DFT results

Task: estimate the PBEsol+D3(BJ) result for H$_{2}$Hg$_{2}$O$_{3}$ (P-3m1, #164) (constrained to the H$_{2}$Cd$_{2}$O$_{3}$ lattice).
Answer: D(E) averaged from about 0.2 eV below to about 0.2 eV above E$_{F}$ 0.247 states/eV per atom

In the lab, LiO (P63/mmc) at ambient pressure shows a volume of 8.37 Å³/atom (diffraction).
Task: estimate the r²SCAN result for lithium peroxide (P4$_{2}$/mnm, #136) (under 12 GPa pressure).
Answer: average volume per atom 7.8 Å3/atom

Task: estimate the HSE06 result for ordered Cd$_{0.25}$Zn$_{0.75}$Se$_{0.25}$Te$_{0.75}$ (Amm2, #38).
Answer: ΔH$_{f}$ -0.66 eV/atom

Q: What does N12 give for Tl$_{2}$MgCaBr$_{3}$Cl$_{3}$ (P1, #1)?
A: The hole conductivity effective mass (directional harmonic mean) is 1.660 m_e.

Q: What does r2SCAN0 give for AgHg2AlTe4 (I-42m) (at 1.5 GPa)?
A: The calculated lowest direct band-gap energy E$_{dir}$ is 1.903 eV.

Q: What does PBEsol give for Ti$_{4}$AsInN$_{2}$ (P-6m2, #187)?
A: The average volume per atom is 13.3 Å3/atom.

Task: estimate the PBEsol result for Sc$_{2}$Ba$_{3}$O$_{7}$ (I4/mmm, #139).
Answer: calculated VBM–CBM gap 0.00 eV

Task: estimate the PET-OMAD-S (machine-learned potential) result for PdWSi$_{2}$ (P4/mmm, #123).
Answer: ΔH$_{f}$ -0.26 eV/atom

Task: estimate the r2SCAN+SOC result for TaWGeSi3 (P4mm).
Answer: average volume per atom 14.3 Å3/atom

Q: What does HSE06 give for CuBeP (P6$_{3}$mc, #186)?
A: The calculated VBM–CBM gap is 0.44 eV.

When unstrained ZnTe (F-43m) is measured, the volume is 28.08 Å³/atom (diffraction).
Task: estimate the BEEF-vdW result for ZnTe (P6422) (+1.2% biaxial strain in the (11-20) plane).
Answer: average volume per atom 27.8 Å3/atom

Q: What does HISS give for Pd$_{2}$Mg$_{3}$Ca$_{2}$ (C2/m, #12)?
A: The lowest zone-center optical phonon frequency (negative if imaginary) is 74.19 cm-1.

Task: estimate the SG4 result for InScCaMg (F-43m, #216).
Answer: average volume per atom 24.7 Å3/atom

In the lab, ZrC (Fm-3m) shows a formation enthalpy of -44.1 kcal/mol (298 K).
Q: What does HSE06 give for rock-salt zirconium carbide (Fm-3m, #225) (remark: doubtful: it includes the strain energy of another functional's geometry)?
A: The ΔH$_{f}$ is -1.01 eV/atom.

Task: estimate the PET-MAD-S 1.6 (machine-learned potential) result for Ag$_{2}$ZrY (Amm2, #38).
Answer: lowest zone-center optical phonon frequency (negative if imaginary) 77.10 cm-1

Q: What does PBEsol give for ordered Zn$_{0.25}$Cd$_{0.75}$S$_{0.25}$Se$_{0.5}$Te$_{0.25}$ (Cm, #8) (+3% uniaxial deformation along [010], cell otherwise fixed)?
A: The lowest zone-center optical phonon frequency (negative if imaginary) is 34.02 cm-1.

Q: What does PET-OMAD-S (machine-learned potential) give for Au$_{3}$La$_{2}$Si (Pmm2, #25) (remark: doubtful: it relaxed to a cell whose proportions differ from the given one's by over 8%)?
A: The lowest zone-center optical phonon frequency (negative if imaginary) is 50.07 cm-1.

Task: estimate the PBEsol result for Ag2CdPbS4 (I-42m).
Answer: ΔH$_{f}$ -0.23 eV/atom

Task: estimate the r²SCAN result for VMnRu2 (P4/mmm) (remark: without LO-TO splitting).
Answer: top zone-centre optical mode 283 cm-1

Task: estimate the LDA result for Sr2CoO3 (Immm) (on the lattice of Ca2CoO3).
Answer: magnetic moment per atom 0.18 μ_B/atom

Q: What does r²SCAN give for Ti2GaO (R3m)?
A: The D(E) averaged from about 0.2 eV below to about 0.2 eV above E$_{F}$ is 0.713 states/eV per atom and the mean Fermi speed is 2.008 10⁵ m/s.

Task: estimate the LDA result for Ga$_{2}$Pd (Fm-3m, #225) (remark: without LO-TO splitting).
Answer: top zone-centre optical mode 187 cm-1

Task: estimate the HSE06 result for InRh$_{2}$Ti (Fm-3m, #225).
Answer: D(E) averaged from about 0.2 eV below to about 0.2 eV above E$_{F}$ 0.611 states/eV per atom and mean Fermi speed 3.659 10⁵ m/s

Task: estimate the vdW-DF result for RuHfI$_{2}$Br$_{4}$ (C2/m, #12).
Answer: ΔH$_{f}$ -1.14 eV/atom